First-principles data

Au₂S₂Sr (No. 164) was studied in GGA-PBEsol, where its heat of formation equals -0.71 eV/atom. CaH₂S₂ (No. 164) (fixed SrH₂S₂ cell) was studied in revPBE0, where its computed Eg^dir equals 5.591 eV. Within MS1, TiPt2CoGe2 (P-6m2) (remark: doubtful: it includes the strain energy of another functional's geometry) is found to have a heat of formation of -0.32 eV/atom. Ir3NiGe4 (Pm) was studied in GGA-PBEsol, where its electronic density of states near the Fermi level (within about 0.2 eV) equals 0.362 states/eV per atom. AsN₃Pt₂ (No. 4) was studied in HSE06, where its computed Eg^dir equals 0.977 eV. Ag₄MgPd₄ (No. 139) (+3% equibiaxial strain in (110), other strain components zero) was studied in MACE-MPA-0 (machine-learned potential), where its E_strained − E_unstrained equals 18.68 meV per atom and its average in-plane normal stress (+ tensile, − compressive) equals 5.529 GPa. Within GGA-PBEsol, O₃RuSr (No. 194) is found to have a heat of formation of -1.90 eV/atom. Within r2SCAN+rVV10, HfMn₂Ni₉ (No. 123) (uniaxially strained by -1.5% along [100]) is found to have a net spin moment of 0.93 μ_B/atom. Ni₅Ti (No. 216) was studied in AM05, where its electronic density of states near the Fermi level (within about 0.2 eV) equals 1.190 states/eV per atom. CoCs₂FSSe (No. 8) was studied in GGA-PBEsol (remark: doubtful: it relaxed to a cell whose proportions differ from the given one's by over 8%), where its lowest optical phonon frequency at Γ (imaginary shown as negative) equals 47.29 cm-1, its orientationally averaged electronic relative permittivity εr,∞ equals 10.29 and its directionally averaged long-wavelength refractive index equals 3.207. Within r2SCAN+D3(BJ), Bi₂OS₂ (No. 129) ((001) biaxial strain, ε = -2.25%) is found to have a computed Eg^dir of 1.193 eV. As measured, Bi2OS2 (P4/nmm) has an optical gap of 0.99 eV (from a Tauc plot that assumes a direct transition, at an unstated temperature, by diffuse reflectance, on a powder). C₂Sc₃Sn (No. 194) was studied in GGA-PBEsol, where its electronic density of states near the Fermi level (within about 0.4 eV) equals 0.567 states/eV per atom, its GH equals 42.53 GPa, its Young's modulus (Voigt–Reuss–Hill average) equals 111.9 GPa, its elastic stiffness coefficient c11 equals 167.3 GPa, its elastic stiffness coefficient c12 equals 122.4 GPa and its elastic stiffness coefficient c13 equals 39.27 GPa. Within r²SCAN, Cu₃NbV₂ (No. 123) (fixed V₂NbIr₃ cell) is found to have a bulk elastic modulus of 123 GPa. Ca₃Ge₂O₁₄Sc₃Ta (No. 150) was studied in GGA-PBEsol, where its atomic volume equals 13.3 Å³/atom. Ni₄ScZn (No. 216) ((001) biaxial strain, ε = +0.75%) was studied in HISS, where its computed Eg equals 0.00 eV. Within LDA, C17H15PO4 (P1) is found to have a computed Eg of 2.81 eV. Al₂Ir₃Mn (No. 164) (90° magnetic spiral) was studied in LDA, where its computed Eg equals 0.00 eV. Sn4GeSSe9 (Cm) was studied in AK13, where its directionally averaged hole effective mass (harmonic mean) equals 0.524 m_0. CsCl-type CoSi (Pm-3m) (+0.5% uniaxial strain along [111]) was studied in GGA-PBEsol, where its atomic volume equals 10.4 Å³/atom. Ag₂O₇P₂ (No. 12) was studied in WC (remark: doubtful: the gap is so narrow that the bands may be crossed or inverted), where its computed Eg equals 0.02 eV. Within r²SCAN, W2Ru (I4/mmm) is found to have a density of 16.82 g/cm3, a mean NN distance of 2.691 Å, a unit cell dimension a of 3.150 Å, a length of lattice vector c of 9.328 Å and a mean distance d_avg of the 14 nearest atoms from the W site of 2.892 Å. Within GGA-PBEsol, AlAsGaP (No. 25) (remark: without LO-TO splitting) is found to have an ω_max(Γ) of 422 cm-1. Bi₄SSeTe₄ (No. 12) (ordered, space group C2/m, 100% unlike pairs) was studied in HSE06+D3, where its computed Eg equals 0.95 eV. Within r²SCAN, C₃In₃Sc (No. 194) (fixed ScGa₃C₃ cell) is found to have a mean NN distance of 2.104 Å and a mean first-shell distance at the In site of 2.097 Å. Within LDA, PtAgSn6 (R-3) (remark: doubtful: it includes the strain energy of another functional's geometry) is found to have a heat of formation of -0.11 eV/atom. Al₅Ni₂Ru₃ (No. 10) ((001) biaxial strain, ε = +1.5%) was studied in r²SCAN, where its maximum first-shell bond length around nickel equals 3.068 Å and its strain along the (001) plane normal equals -1.068 %. KMnCl3 (Pm-3m) (-2% biaxial strain in the (111) plane) was studied in r2SCAN+rVV10 (remark: doubtful), where its conduction-band effective mass equals 5.17 m_0. Within GGA-PBEsol, Sr2ScAuO6 (Fm-3m) (at 3 GPa) (remark: doubtful) is found to have a conduction-band effective mass of 0.51 m_0. Within SCAN, BaHgGe (P63/mmc) (remark: doubtful) is found to have an electronic density of states near the Fermi level (within about 0.2 eV) of 0.137 states/eV per atom. Within LDA, Au8Zn2Al (C2/m) is found to have an electronic density of states near the Fermi level (within about 0.4 eV) of 0.270 states/eV per atom. Within GGA-PBEsol, Lu₂Mg₅Pr (No. 139) (remark: doubtful: the run may have ended in a false, metastable or unconverged electronic or spin state) is found to have a heat of formation of 0.00 eV/atom. Within GGA-PBEsol, C₃PZr₄ (No. 166) (remark: without LO-TO splitting) is found to have an ω_max(Γ) of 616 cm-1.